DFT results

- orthorhombic Pa2CS3 (Ibam): r2SCAN+rVV10 E_form -1.5 eV per atom
- tetragonal cesium barium fluoride (Cs2BaF4) (I4/mmm): r2SCAN+rVV10 E_form -3.4 eV per atom
- orthorhombic lead tin selenide (PbSnSe2) (Pmn21): r2SCAN+rVV10 E_form -0.6 eV per atom
- rhombohedral Cd2SbSe2I3 (R3m): r2SCAN meta-GGA E_form -0.6 eV per atom
- rhombohedral NaGeBr3 (R3c): GGA-PBEsol E_form -0.9 eV per atom
- cubic WLiO3 (Pm-3m): r2SCAN meta-GGA E_form -2.2 eV per atom
- hexagonal GeNb3S6 (P63/mcm): r2SCAN+rVV10 E_form -1.1 eV per atom
- kesterite ZnCu2GeSe4: r2SCAN+rVV10 E_form -0.4 eV per atom
- tetragonal BiTl2ClF4 (P4/mmm): r2SCAN+rVV10 E_form -2.1 eV per atom
- tetragonal lanthanum antimonide (La2Sb) (I4/mmm): r2SCAN+rVV10 E_form -1.1 eV per atom [experimental value: formation enthalpy = -293.8 kJ/mol, or -1.015 eV/atom (300 K, direct-reaction isoperibol calorimetry)]
- monoclinic rubidium aluminum bromide (RbAlBr3) (P21/c): r2SCAN meta-GGA E_form -1.5 eV per atom
- SrZrN2 (R-3m): r2SCAN meta-GGA E_form -1.6 eV per atom
- orthorhombic yttrium ruthenium hydride (YRuH3) (Cmcm): r2SCAN meta-GGA E_form -0.6 eV per atom
- hexagonal potassium thallium germanide (KTlGe) (P63/mmc): r2SCAN+rVV10 E_form -0.1 eV per atom
- trigonal sodium hafnium fluoride (Na2HfF6) (P321): r2SCAN meta-GGA E_form -3.6 eV per atom
- rhombohedral scandium tantalum carbide (ScTa4C3) (R-3m): GGA-PBEsol E_form -0.7 eV per atom
- cubic lithium indium bromide (LiIn3Br6) (Fm-3m): r2SCAN+rVV10 E_form -1.0 eV per atom
- hexagonal Co3Ti3B2P (P-62m): r2SCAN meta-GGA E_form -0.8 eV per atom
- α-quartz GeO2: r2SCAN+rVV10 E_form -1.8 eV per atom [experimental value: formation enthalpy = -550 kJ/mol (298 K, thermochemical tables)]
- MgSnP2 (I-42d): r2SCAN meta-GGA E_form -0.4 eV per atom
- rhombohedral RbGeBr3 (R3m): r2SCAN+rVV10 E_form -1.2 eV per atom
- Li2Sr2Y3As3 (I4/mmm), no spin: r2SCAN+rVV10 E_form -1.0 eV per atom
- α-Li3N: r2SCAN meta-GGA E_form -0.4 eV per atom [experimental value: formation enthalpy = -164 kJ/mol]
- C5H4O3N4 (P1): HSE06+D3 E_form -0.5 eV per atom